Calculated properties

When NaLaAg2Cl6 (R3) (at 6 GPa) is calculated with HSE06 (remark: doubtful), the direction-averaged hole mass mh (harmonic mean) is 1.304 m_0. When half-Heusler TiCoAs (F-43m) is calculated with GGA-PBEsol (remark: doubtful), the direction-averaged hole mass mh (harmonic mean) is 1.349 m_0. When Pb2B2SiO7 (P-421m) (on the lattice of Ca2B2SiO7) is calculated with SCAN, the direction-averaged hole mass mh (harmonic mean) is 6.845 m_0. We ran mTASK on ThSeF2 (Pmmn) and found that its direction-averaged hole mass mh (harmonic mean) is 0.516 m_0. When MgAgAs-type TiPtGe is calculated with GGA-PBEsol, the direction-averaged hole mass mh (harmonic mean) is 0.656 m_0. We ran r2SCAN+D3(BJ) on HgI (I4/mmm) and found that its direction-averaged hole mass mh (harmonic mean) is 0.581 m_0. When SnH3BrClF (Pnma) is calculated with r2SCAN+D3(BJ), the direction-averaged hole mass mh (harmonic mean) is 3.076 m_0. When Ca2PdH4 (I4/mmm) is calculated with SOGGA11, the direction-averaged hole mass mh (harmonic mean) is 0.960 m_0, the modulus of rigidity (Hill average) is 29.49 GPa, the polycrystalline Young's modulus (Hill) is 71.35 GPa, the elastic stiffness c11 is 86.75 GPa and the elastic stiffness c12 is 12.21 GPa. When BiFe2F9 (P321) is calculated with r²SCAN (remark: not the ground state), the direction-averaged hole mass mh (harmonic mean) is 1.289 m_0 and the maximum local spin moment is 4.297 Bohr magnetons. When Sn3PtS7Te (R3m) (+3% strain along the [0001] axis, no transverse cell relaxation) is calculated with GGA-PBEsol, the direction-averaged hole mass mh (harmonic mean) is 0.872 m_0, the strain energy is 6.566 meV per atom and the axial stress under uniaxial loading (tensile positive) is 2.966 GPa. We ran vdW-DF-cx on CaGeTe2 (P4/mmm) (remark: doubtful) and found that its direction-averaged hole mass mh (harmonic mean) is 0.124 m_0. When SnCl2F (I4/mmm) is calculated with GGA-PBEsol (remark: doubtful), the direction-averaged hole mass mh (harmonic mean) is 0.491 m_0. When Ca3Sc3Ge2TaO14 (P321) (on the lattice of Ca3Sc3Si2TaO14) is calculated with r²SCAN, the direction-averaged hole mass mh (harmonic mean) is 1.981 m_0. In experiments on PbS (Fm-3m), the hole mass is 0.1 m_e (approximate). We ran r2SCAN+rVV10 on PbS (Cmcm) and found that its direction-averaged hole mass mh (harmonic mean) is 0.226 m_0. When Cd2HfZrN4 (P2/m) is calculated with GGA-PBEsol (remark: doubtful), the direction-averaged hole mass mh (harmonic mean) is 0.595 m_0. When Sc2GeO4 (Fd-3m) is calculated with r²SCAN, the direction-averaged hole mass mh (harmonic mean) is 1.178 m_0. When C2H4Sb4 (Cc) is calculated with MS-B86bl (remark: doubtful), the direction-averaged hole mass mh (harmonic mean) is 0.734 m_0. When NaCuCdS2 (P3m1) (pressurized to 6 GPa) is calculated with GGA-PBEsol (remark: doubtful), the direction-averaged hole mass mh (harmonic mean) is 0.289 m_0. When SbS2 (C2/m) ((001) in-plane biaxial strain of -3%) is calculated with rev-vdW-DF2, the direction-averaged hole mass mh (harmonic mean) is 0.357 m_0, the strain energy is 13.18 meV per atom and the average in-plane stress (σxx + σyy)/2 (tensile > 0) is -2.941 GPa. When C10H10Cl2N2Pd (C2/m) is calculated with rVV10 (remark: doubtful), the direction-averaged hole mass mh (harmonic mean) is 4.598 m_0. Experimentally, Bi2O2Se (I4/mmm) has a hole mass of 2.41 m_e (single crystal, longitudinal, ARPES). We ran LDA on Bi2O2Se (I4/mmm) and found that its direction-averaged hole mass mh (harmonic mean) is 0.465 m_0. When Se2S (P1) ((001) in-plane biaxial strain of -3.6%) is calculated with rev-vdW-DF2, the direction-averaged hole mass mh (harmonic mean) is 0.585 m_0, the strain energy is 5.373 meV per atom and the average in-plane stress (σxx + σyy)/2 (tensile > 0) is -0.868 GPa. When Au2Al2S3Te (C2) is calculated with PBEsol+D3(BJ), the direction-averaged hole mass mh (harmonic mean) is 0.566 m_0. We ran SOGGA on RbInI4O12 (C2) (remark: doubtful) and found that its direction-averaged hole mass mh (harmonic mean) is 3.655 m_0. We ran GGA-PBEsol on Cu2PbGeS2Se2 (C2) (remark: doubtful: it relaxed to a cell whose proportions differ from the given one's by over 8%) and found that its direction-averaged hole mass mh (harmonic mean) is 0.836 m_0. We ran GGA-PBEsol on CsHI2 (I4/mcm) and found that its direction-averaged hole mass mh (harmonic mean) is 0.821 m_0, its modulus of rigidity (Hill average) is 4.33 GPa, its polycrystalline Young's modulus (Hill) is 11.22 GPa, its elastic stiffness c11 is 15.27 GPa and its elastic stiffness c12 is 8.21 GPa. We ran rev-vdW-DF2 on Cd3Hg5O8 (P1) (at 2 GPa) (remark: doubtful) and found that its direction-averaged hole mass mh (harmonic mean) is 1.252 m_0. When C4Cl4S3 (P-1) (pressurized to 4.5 GPa) is calculated with rVV10, the direction-averaged hole mass mh (harmonic mean) is 3.323 m_0. In experiments on unstrained SiC (phase not stated), the hole mass is 1 m_e (mean value). When 15R-SiC (R3m) (+1.6% uniaxial strain along [1-100], other dimensions held) is calculated with GGA-PBEsol, the direction-averaged hole mass mh (harmonic mean) is 0.581 m_0, the strain energy is 3.970 meV per atom and the axial stress under uniaxial loading (tensile positive) is 7.684 GPa. We ran TASK on RaSrO4 (C2/m) (at 12 GPa) (remark: doubtful) and found that its direction-averaged hole mass mh (harmonic mean) is 2.797 m_0. When NaB6C (Amm2) (+3% biaxial strain in the (001) plane) is calculated with r²SCAN (remark: doubtful), the direction-averaged hole mass mh (harmonic mean) is 0.564 m_0. When CsNa2TaSe3O (Cm) is calculated with mTASK, the direction-averaged hole mass mh (harmonic mean) is 1.553 m_0.